{"formula": "MgCdGeSiO6", "sg": "R3, rhombohedral", "case": "-3% biaxial strain parallel to (0001)", "xc": "DFT-r2SCAN", "atomic volume [Å3/atom]": 9.7}
{"formula": "CsAgGe2Cl6", "sg": "P4/mmm, tetragonal", "xc": "MACE-MPA-0 (machine-learned potential)", "atomic volume [Å3/atom]": 28.4}
{"formula": "PdN2 (palladium pernitride)", "sg": "I41/amd, tetragonal", "xc": "DFT-PBE", "atomic volume [Å3/atom]": 12.7}
{"formula": "ScSbSe2Te", "sg": "R3m", "case": "+2.25% uniaxial strain along [1-100]", "xc": "MACE-MPA-0+D3(BJ) (machine-learned potential)", "atomic volume [Å3/atom]": 26.5}
{"formula": "La3Ta2N3O4", "sg": "I-4m2, tetragonal", "case": "-1.5% axial strain in the [110] direction", "xc": "DFT-r2SCAN", "atomic volume [Å3/atom]": 14.1}
{"formula": "MnFePtCo5", "sg": "Pmmm, orthorhombic", "xc": "DFT-PBEsol", "atomic volume [Å3/atom]": 11.3}
{"formula": "beta-tin germanium", "sg": "I41/amd, tetragonal", "xc": "PET-MAD-S 1.6 (machine-learned potential)", "atomic volume [Å3/atom]": 18.7, "expt.": "Ge (Fd-3m): volume 22.64 Å³/atom (298 K, diffraction)"}
{"formula": "Ti3Ru5", "sg": "Im-3m, cubic", "xc": "SevenNet-l3i5 (machine-learned potential)", "atomic volume [Å3/atom]": 14.6}
{"formula": "InNa3Se2", "sg": "Pmmm, orthorhombic", "case": "external pressure of 2 GPa", "xc": "PET-OMAD-S (machine-learned potential)", "atomic volume [Å3/atom]": 28.8}
{"formula": "rock-salt lithium hydride", "case": "+1% axial strain in the [111] direction", "xc": "DFT (LDA)", "atomic volume [Å3/atom]": 7.5, "expt.": "unstrained LiH (Fm-3m): volume 8.16 Å³/atom (diffraction)"}
{"formula": "GeSc2Te4", "sg": "I-4m2", "xc": "PET-OMat-S (machine-learned potential)", "atomic volume [Å3/atom]": 29.5}
{"formula": "wurtzite ZnO", "sg": "P63mc", "xc": "DFT-PBE", "atomic volume [Å3/atom]": 12.3, "expt.": "volume 11.80 Å³/atom (diffraction)"}
{"formula": "WMo3N2", "sg": "Cm, monoclinic", "case": "-3% biaxial strain parallel to (001)", "xc": "PET-OMAD-S (machine-learned potential)", "atomic volume [Å3/atom]": 11.5}
{"formula": "FeMo", "sg": "Pm-3m", "xc": "DFT-r2SCAN", "atomic volume [Å3/atom]": 13.7}
{"formula": "PbCdTe2", "sg": "R-3m, rhombohedral", "xc": "revPBE", "atomic volume [Å3/atom]": 33.1}
{"formula": "HfWVC3", "sg": "P-3m1, trigonal", "case": "ordered, space group P-3m1, 0% unlike pairs", "xc": "DFT-PBE", "atomic volume [Å3/atom]": 10.6}
{"formula": "HfSn2GeO8", "sg": "Cm, monoclinic", "xc": "vdW-DF2", "atomic volume [Å3/atom]": 14.5}
{"formula": "As8Se3S", "sg": "P3m1, trigonal", "xc": "PBE+D3(BJ)", "atomic volume [Å3/atom]": 20.9}
{"formula": "BePtSe3", "sg": "Cmcm, orthorhombic", "case": "external pressure of 4 GPa", "xc": "r2SCAN+rVV10", "atomic volume [Å3/atom]": 19.7}
{"formula": "TaMo5", "sg": "P2/m, monoclinic", "case": "+1.5% axial strain in the [010] direction", "xc": "SevenNet-l3i5 (machine-learned potential)", "atomic volume [Å3/atom]": 16.3}
{"formula": "Sn3Si5", "sg": "R3m, rhombohedral", "case": "+1.6% biaxial strain parallel to (0001)", "xc": "DFT (LDA)", "atomic volume [Å3/atom]": 25.3}
{"formula": "KIn2CSb", "sg": "P4mm", "case": "+1.5% biaxial strain in the (001) plane", "xc": "DFT-r2SCAN", "atomic volume [Å3/atom]": 28.5}
{"formula": "In5GaAsP2Sb3", "sg": "Pm", "xc": "DFT-PBEsol", "atomic volume [Å3/atom]": 29.3}
{"formula": "In3GaAl2N6", "sg": "P3m1, trigonal", "xc": "DFT-PBEsol", "atomic volume [Å3/atom]": 13.1}